First-principles data

In2GaAlP4 in Cm, (010) surface, 6.0 Å film
functional: DFT-r2SCAN
electron affinity: 4.73 eV

Ti2CN(1 0 0) slab in Pmmn, slab thickness = 7.5 Å
functional: PET-MAD-S 1.6 (machine-learned potential)
surface energy: 3.58 J/m²

MnS in R-3m, Br on the S site (Br_{S}), 1 of 14 replaced
functional: DFT-r2SCAN
remark: doubtful
net spin moment of the cell: 0.000 μB
largest spin moment on one atom: 4.275 μB

TaMo4 in R-3m, (0001) surface, 13.7 Å film
functional: DFT-PBEsol
mean distance to the nearest neighbour: 2.623 Å
distance between the film's outermost nuclei: 12.17 Å
shortest distance between two atoms: 2.462 Å

TiPt8 in I4/mmm
functional: DFT-PBE
lattice constant a: 8.409 Å
lattice constant c: 3.942 Å
density: 19.16 g/cm³
mean distance to the nearest neighbour: 2.746 Å
shortest distance between two atoms: 2.723 Å
experiment: a = 8.312, c = 3.897 Å (diffraction)

InAlPAs(11-20) slab in R3m, slab thickness = 4.1 Å
functional: DFT-PBE
mean distance to the nearest neighbour: 2.410 Å
distance between the film's outermost nuclei: 2.901 Å
shortest distance between two atoms: 2.312 Å

Al3GaP4(0 1 0) slab in Cm, slab thickness = 9.6 Å
functional: DFT-PBEsol
electron affinity: 4.04 eV

Na4ClF3 in Pm-3m
functional: DFT-PBE
shear modulus (Hill average): 22.29 GPa
Young's modulus (Hill average): 55.27 GPa
Poisson's ratio (Hill average): 0.240
longitudinal speed of sound in a polycrystal: 5.231 km/s
transverse speed of sound in a polycrystal: 3.059 km/s
elastic Debye temperature: 400.2 K

ThCr2Si2-type BaRh2As2 in I4/mmm
functional: DFT-r2SCAN
formation energy: -0.95 eV per atom

LuSH in P4/nmm, neutral S vacancy (V_{S}), 24-atom simulation cell, with respect to the elemental phases
functional: DFT-PBE
formation energy: 3.65 eV

rutile TiO2 in P42/mnm, (100) surface, 4.6 Å film
functional: revPBE
computed band gap: 3.25 eV
experiment: bulk TiO2 (rutile, P42/mnm): band gap = 3.0 eV (direct)

NiCu5(1 0 0) slab in C2/m, slab thickness = 6.1 Å
functional: DFT-PBE
computed band gap: 0.00 eV

TiWSi4 in F222, neutral Si vacancy (next to 5 Si, 3 Ti and 2 W), 36-atom cell
functional: DFT-PBE
density of states within about 0.4 eV of the Fermi level: 0.343 states/eV per atom

rock salt InN in Fm-3m, neutral antisite In on the N sublattice (In_{N}), In-rich limit, 32-atom supercell
functional: PET-OMat-S (machine-learned potential)
formation energy: 6.22 eV

fcc Cu, substitutional Hf (Hf_{Cu}), 1 of 27 replaced
functional: revPBE
density of states within about 0.4 eV of the Fermi level: 0.339 states/eV per atom

IrPtSi2 in P21/m, (010) surface, 5.3 Å film
functional: PET-OMAD-S (machine-learned potential)
surface energy: 2.02 J/m²

Li4NH, (001)-oriented slab, thickness ~10 Å, Ag replacing the outermost Li atoms
functional: DFT-PBEsol
electron affinity: 3.67 eV

HfCl4 in P-1, neutral Hf vacancy, 30-atom cell
functional: PBE+D3(BJ)
mean outward shift of the defect site's first shell of neighbours: -0.406 Å
largest shift of a host atom: 2.209 Å

AlBAs2 in I212121, neutral Al vacancy (site 2 of 2), 32-atom cell
functional: DFT-r2SCAN
mean outward shift of the defect site's first shell of neighbours: -0.118 Å
largest shift of a host atom: 0.252 Å

ZrPtS2Se2 in Pm, two-dimensional crystal, 2 layers thick
functional: rev-vdW-DF2
remark: doubtful
electron affinity: 5.61 eV

GeSiO4(0 0 1) slab in C2, slab thickness = 6.3 Å
functional: HSE06@PBE
computed band gap: 4.75 eV

Fe2Co3Ni3 in P4mm
functional: DFT-PBEsol
density of states within about 0.4 eV of the Fermi level: 0.931 states/eV per atom
spin polarisation near the Fermi level: -42.27 %
largest spin moment on one atom: 2.668 μB

InSb3Te6 in Cm, two-dimensional crystal, 1-layer-thick film
functional: PBE+D3(BJ)
remark: doubtful
electron affinity: 4.61 eV

InGaSb2 in Cm, (010) surface, 5.7 Å film
functional: DFT-PBEsol
remark: doubtful
density of states within about 0.2 eV of the Fermi level: 0.395 states/eV per atom

Na2TaNbO6 in R3
functional: MACE-MPA-0 (machine-learned potential)
elastic constant C44: 47.42 GPa
highest zone-centre vibration of the computed cell: 906.0 cm⁻¹
Poisson's ratio (Hill average): 0.278
longitudinal speed of sound in a polycrystal: 5.805 km/s
transverse speed of sound in a polycrystal: 3.219 km/s
elastic Debye temperature: 461.1 K

TlInS2-II, neutral In vacancy (V_{In}), 28-atom simulation cell, with respect to the elemental phases
functional: DFT-PBEsol
formation energy: 4.18 eV

SnSSe(1 1 0) slab in I41md, slab thickness = 7.9 Å
functional: DFT-r2SCAN
ionization potential: 6.01 eV

Si in R-3m, neutral Si self-interstitial (Si_{i}), biaxially strained by +1% in the (111) plane, supercell of 32 atoms, pure-element chemical potentials
functional: DFT-PBEsol
formation energy: 3.22 eV

TaNi2, (110) film, about 11 Å thick, with Fe for the outermost Ni
functional: DFT (LDA)
work function: 5.21 eV

InBPAs in P3m1
functional: revPBE
density of states within about 0.2 eV of the Fermi level: 0.052 states/eV per atom

In2PAs in P1, Cd on the In site (Cd_{In}) (site 2 of 6), 1 of 12 replaced
functional: DFT-PBE
lattice constant a: 4.279 Å
lattice constant b: 7.404 Å
lattice constant c: 11.33 Å
mean distance from the doped site to its 4 nearest neighbours: 2.607 Å
change in volume per atom: -0.523 %

Ru2CoNi in Pmmm
functional: DFT-PBEsol
density of states within about 0.4 eV of the Fermi level: 1.321 states/eV per atom
spin polarisation near the Fermi level: -6.07 %
largest spin moment on one atom: 0.978 μB